DFT results

Ag2Au2Ca2Ge3Si (C2, #5) by r2SCAN => energy of formation -0.41 eV per atom
CaScTaCu2 (I-4m2) by PET-MAD-S 1.6 (machine-learned potential) (remark: doubtful: it relaxed to a cell whose proportions differ from the given one's by over 8%) => bulk modulus 78 GPa
NaAgCl2 (P-4m2) by MGGAC => mean electron mass 0.44 electron masses
As4Ga2SiZn (I-42m, #121) by optB86b-vdW => calculated band gap 0.67 eV
BrF2Li (P6_3/mmc, #194) by CAM-B3LYP+SOC => calculated smallest direct gap 5.310 eV
I6SnTlY (P312, #149) by PET-OMat-S (machine-learned potential) => shear modulus (Hill average) 4.34 GPa, Young's modulus (Hill average) 11.46 GPa, elastic constant C11 20.61 GPa, elastic constant C12 11.17 GPa, elastic constant C13 7.02 GPa, elastic constant C33 11.42 GPa
Ge2O6Ti (P-31m, #162) by SevenNet-0 (machine-learned potential) => lowest optical phonon at the zone centre (negative if imaginary) 148.0 cm⁻¹
BaCaN2Sb2 (P-4m2, #115) by PET-MAD-S 1.6 (machine-learned potential) => lowest optical phonon at the zone centre (negative if imaginary) -57.05 cm⁻¹
Al4GaP5 (I-4, #82), +1% biaxial strain parallel to (110), zero out-of-plane strain by TM (remark: doubtful: the cell isn't fully relaxed) => energy relative to the unstrained cell 2.684 meV/atom, mean in-plane stress, positive in tension 2.027 GPa
magnesium silicide (Fm-3m, #225), 6 GPa by HSE06 => calculated band gap 0.48 eV [experiment: Mg2Si (Fm-3m) at ambient pressure: band gap 0.77 eV (extrapolated to 0 K)]
BaLi2O4Ti (I-42m, #121) by MGGAC => calculated smallest direct gap 5.622 eV
Cd3O8Zn (R-3, #148) by r2SCAN+rVV10 => mean electron mass 1.39 electron masses
Al3Hf2N4Y (Cm, #8) by r2SCAN+D3(BJ) => density of states within about 0.4 eV of the Fermi level 0.294 states/eV per atom, highest zone-centre vibration of the computed cell 604.8 cm⁻¹
thortveitite-type scandium disilicate, +1% axial strain along [001] at fixed cross-section by HSE06+BSE => binding energy of the lowest direct exciton 1.149 eV, energy of the lowest bright exciton 5.769 eV, refractive index at 589 nm with excitons 1.871 [experiment: unstrained Sc2Si2O7 (thortveitite, C2/m): refractive index 1.756 (single crystal, at 589 nm, least principal value)]
Hf3Si2 (P4/mbm, #127), under biaxial strain of +0.5% in the (001) plane by HSE06 => density of states within about 0.2 eV of the Fermi level 0.490 states/eV per atom, energy relative to the unstrained cell 0.897 meV/atom, mean in-plane stress, positive in tension 1.525 GPa
KScSe2 (R-3m, #166) by LDA => calculated smallest direct gap 1.861 eV